Computed values

crystal, space group, case, theory, remark, calculated band gap [eV], lab value
Pt2Cu2AsPS4, Cm, -, HISS+SOC, doubtful, 1.11, -
CsNiH, Cmcm, -, r²SCAN, -, 0.00, -
Au2HgGeS2Te2, Fmm2, -, HSE, -, 0.27, -
anti-Ruddlesden–Popper Ca4As2O, I4/mmm, on the lattice of Ca4P2O, r²SCAN, -, 1.46, -
FrKI2, R-3m, +1.5% biaxial strain parallel to (0001), GGA-PBEsol, -, 3.53, -
1T-palladium disulfide, P-3m1, -, HSE06+D3(BJ), -, 0.00, "PdS2 (Pbca): band gap 0.8 eV (powder, upper end of quoted experimental range 0.7-0.8 eV)"
LaYTl2Te4, P2/m, -, HSE, -, 1.22, -
wurtzite CdSe, P63mc, -, HSE, -, 1.56, band gap 1.7 eV (bulk)
lithium orthoarsenate, I-42m, -, r²SCAN, -, 5.21, -
ordered Cd0.2Zn0.8Se0.2Te0.8, R3m, -, HISS, -, 1.61, -
ramsdellite-type titanium(IV) oxide, -, +2.4% biaxial strain parallel to (100), DD-RSH-CAM, -, 5.14, unstrained TiO2 (phase not stated): band gap 3.1 eV (approximate)
GeSi2, I41/amd, +1.6% biaxial strain parallel to (001), HSEsol, -, 0.73, -
Mo3Co2Ni, P-6m2, -, LDA, -, 0.00, -
ordered Hg0.375Zn0.625S0.625Se0.375, P3m1, +1.2% biaxial strain parallel to (0001), GGA-PBEsol, -, 0.00, -
Ag2SiSe3, P21/c, -, HSE, -, 1.72, -
SnSi2, I41/amd, "biaxially strained by -2.25% in the (001) plane, cell otherwise fixed", r2SCANh, doubtful, 0.70, -
ordered Ba2.5Ca0.5SrTa2O9, P-6, -, r²SCAN, -, 4.46, -
Ti2CSi, Pmc21, -, LDA, -, 0.00, -
ZnGa4P4S, R3m, "biaxially strained by +1.5% in the (11-20) plane, cell otherwise fixed", HSE, -, 2.24, -
BiSbSeTe2, P2/m, -, SCAN, -, 0.17, -
MgPbSn4Se6, P2/m, shear strain of +3.6% between the [001] and [010] directions, HSE, -, 0.00, -
BeHgCdS3, Imm2, -, r2SCAN50, -, 4.42, -
caesium lead bromide, I4/mcm, +0.8% biaxial strain parallel to (110), GGA-PBEsol, -, 1.66, -
orthorhombic silver aluminium oxide, -, +4.5% uniaxial deformation along [001], SCAN0, -, 3.39, "unstrained AgAlO2 (orthorhombic β, Pna21): band gap 2.95 eV"